Computed values

elemental phosphorus in R-3m, no. 166 | LDA | mean atomic volume 22 Å3/atom [experimental value: P (Cmce): volume 19.03 Å³/atom (293 K, diffraction)]
tetragonal silver tetraiodocadmate in I-42m, no. 121, -2.4% biaxial strain in the (100) plane | OFR2 | mean atomic volume 36 Å3/atom
KBiTi2O6 in P4mm, no. 99 | vdW-DF3-opt1 | mean atomic volume 12 Å3/atom
VAg in P4/nmm, at 16 GPa | HSE12s | mean atomic volume 14 Å3/atom
cubic barium silicide | HISS | mean atomic volume 25 Å3/atom [experimental value: BaSi2 (P-3m1): volume 25.20 Å³/atom (diffraction)]
InGa5Te4 in Cm | MACE-MPA-0 (machine-learned potential) | mean atomic volume 27 Å3/atom
PtAg3 in P4/mmm | r2SCAN | mean atomic volume 17 Å3/atom
Cs2Sn2Cl5I in Amm2, no. 38, -1% biaxial strain in the (001) plane | r2SCAN | mean atomic volume 37 Å3/atom
TaNi2B4 in Immm, no. 71 | r2SCAN | mean atomic volume 9 Å3/atom
VIr in Pmma, no. 51 | r2SCAN+SOC | mean atomic volume 14 Å3/atom [experimental value: VIr (P4/mmm): volume 14.00 Å³/atom (diffraction)]
carborundum in Pnnm, no. 58, at 6 GPa | Tersoff (force field) | mean atomic volume 10 Å3/atom [experimental value: SiC (51-layer polytype, R3m) at ambient pressure: volume 10.34 Å³/atom (diffraction)]
Ca3IrC4 in C2/m | MACE-MPA-0 (machine-learned potential) | mean atomic volume 17 Å3/atom